Hg7ZnSe3Te5 [R3m]; Stillinger-Weber (force field) (remark: without LO-TO splitting); highest phonon wavenumber at q = 0 (without LO–TO splitting): 266 1/cm
Mg3PAs [Pmm2], +1% biaxial strain in the (001) plane; DFT-PBEsol (remark: without LO-TO splitting); highest phonon wavenumber at q = 0 (without LO–TO splitting): 362 1/cm
silicon(IV) oxide (SiO2) [Fddd], +0.5% biaxial strain in the (001) plane; DFT-PBEsol (remark: without LO-TO splitting); highest phonon wavenumber at q = 0 (without LO–TO splitting): 1234 1/cm; vs lab value: unstrained SiO2 (P42/mnm): highest zone-centre phonon 966.2 cm⁻¹ (Raman)
hexagonal tripotassium antimonide, +1% biaxial strain in the (0001) plane; SevenNet-l3i5 (machine-learned potential) (remark: without LO-TO splitting); highest phonon wavenumber at q = 0 (without LO–TO splitting): 120 1/cm
Hg5S4Se [Immm]; DFT (LDA) (remark: without LO-TO splitting); highest phonon wavenumber at q = 0 (without LO–TO splitting): 238 1/cm
dhcp metallic silver, +1.5% uniaxial strain along [1-100]; SCC-DFTB (tight binding) (remark: without LO-TO splitting); highest phonon wavenumber at q = 0 (without LO–TO splitting): 105 1/cm
Hg2Cd2O3Se [P4/mmm]; MACE-MPA-0 (machine-learned potential) (remark: without LO-TO splitting); highest phonon wavenumber at q = 0 (without LO–TO splitting): 512 1/cm
SrSnBr4 [P4/nmm]; MACE-MPA-0+D3(BJ) (machine-learned potential) (remark: without LO-TO splitting); highest phonon wavenumber at q = 0 (without LO–TO splitting): 208 1/cm
ScYN2 [R-3m]; DFT-PBEsol (remark: without LO-TO splitting); highest phonon wavenumber at q = 0 (without LO–TO splitting): 594 1/cm
PbMg5Se6 [P3m1]; MACE-MPA-0 (machine-learned potential) (remark: without LO-TO splitting); highest phonon wavenumber at q = 0 (without LO–TO splitting): 287 1/cm
LiAsSe2 [Cm]; MACE-MPA-0+D3(BJ) (machine-learned potential) (remark: without LO-TO splitting); highest phonon wavenumber at q = 0 (without LO–TO splitting): 269 1/cm
SnS, sheet, +3.2% uniaxial strain along a shortest lattice vector, other dimensions held; DFT-PBEsol (remark: without LO-TO splitting); highest phonon wavenumber at q = 0 (without LO–TO splitting): 303 1/cm
Cd3Zn3S5Se [P3m1]; PET-OMat-S (machine-learned potential) (remark: without LO-TO splitting); highest phonon wavenumber at q = 0 (without LO–TO splitting): 318 1/cm
AuInSSe [I212121]; MACE-MPA-0 (machine-learned potential) (remark: without LO-TO splitting); highest phonon wavenumber at q = 0 (without LO–TO splitting): 289 1/cm
gallium monoselenide (GaSe), 2D sheet; DFT-PBEsol (remark: without LO-TO splitting); highest phonon wavenumber at q = 0 (without LO–TO splitting): 305 1/cm
InTe [C2/m]; PBE+D3(BJ) (remark: without LO-TO splitting); highest phonon wavenumber at q = 0 (without LO–TO splitting): 181 1/cm
titanium (Ti) [P6/mmm]; DFT-PBE (remark: without LO-TO splitting); highest phonon wavenumber at q = 0 (without LO–TO splitting): 216 1/cm
Co2TiAg [Pmm2]; EAM (force field) (remark: doubtful: it relaxed to a cell whose proportions differ from the given one's by over 8%; without LO-TO splitting); highest phonon wavenumber at q = 0 (without LO–TO splitting): 296 1/cm
scandium orthoaluminate (ScAlO3) [R32]; MACE-MPA-0 (machine-learned potential) (remark: without LO-TO splitting); highest phonon wavenumber at q = 0 (without LO–TO splitting): 654 1/cm
Sb2Te3 [R-3m], -1.5% biaxial strain in the (0001) plane; DFT (LDA) (remark: without LO-TO splitting); highest phonon wavenumber at q = 0 (without LO–TO splitting): 171 1/cm; vs lab value: unstrained Sb2Te3 (R-3m): highest zone-centre phonon 166.4 cm⁻¹ (Raman)
Ga4AlAs2Sb3 [R3m]; PET-OMat-S (machine-learned potential) (remark: without LO-TO splitting); highest phonon wavenumber at q = 0 (without LO–TO splitting): 321 1/cm
GeScInTe4 [I-4m2]; MACE-MPA-0 (machine-learned potential) (remark: without LO-TO splitting); highest phonon wavenumber at q = 0 (without LO–TO splitting): 198 1/cm
Ge2SnZrO6 [Fm-3m]; MACE-MPA-0 (machine-learned potential) (remark: without LO-TO splitting); highest phonon wavenumber at q = 0 (without LO–TO splitting): 861 1/cm
potassium dichloroargentate(I) (KAgCl2) [P-3m1]; PW91 (remark: without LO-TO splitting); highest phonon wavenumber at q = 0 (without LO–TO splitting): 173 1/cm
elemental silicon-XII, +1% biaxial strain in the (0001) plane, other dimensions held; SevenNet-0 (machine-learned potential) (remark: without LO-TO splitting); highest phonon wavenumber at q = 0 (without LO–TO splitting): 320 1/cm; vs lab value: unstrained Si (diamond cubic, Fd-3m): highest zone-centre phonon 520 cm⁻¹ (single crystal, micro-Raman)
Ta3Mn3Sb2 [Pmm2]; PET-OMat-S (machine-learned potential) (remark: without LO-TO splitting); highest phonon wavenumber at q = 0 (without LO–TO splitting): 270 1/cm
BeS2 [Cccm], +4.5% biaxial strain in the (001) plane; DFT-PBEsol (remark: without LO-TO splitting); highest phonon wavenumber at q = 0 (without LO–TO splitting): 694 1/cm
SiGe [Ama2]; DFT (r2SCAN) (remark: without LO-TO splitting); highest phonon wavenumber at q = 0 (without LO–TO splitting): 477 1/cm; vs lab value: Si0.5Ge0.5 (diamond-type random alloy, Fd-3m): highest zone-centre phonon 490 cm⁻¹ (film, 300 K, Raman scattering)
Sn2GeSi5 [Cmm2]; MACE-MPA-0 (machine-learned potential) (remark: without LO-TO splitting); highest phonon wavenumber at q = 0 (without LO–TO splitting): 385 1/cm
Cd2ZnTe3 [Cm]; Stillinger-Weber (force field) (remark: without LO-TO splitting); highest phonon wavenumber at q = 0 (without LO–TO splitting): 259 1/cm
Na2PtI6 [Fm-3m]; PET-OMat-S (machine-learned potential) (remark: without LO-TO splitting); highest phonon wavenumber at q = 0 (without LO–TO splitting): 178 1/cm
MgO [F-43m]; DFT-PBE (remark: without LO-TO splitting); highest phonon wavenumber at q = 0 (without LO–TO splitting): 484 1/cm; vs lab value: MgO (rocksalt, Fm-3m): highest zone-centre phonon 401 cm⁻¹ (powder, IR absorption)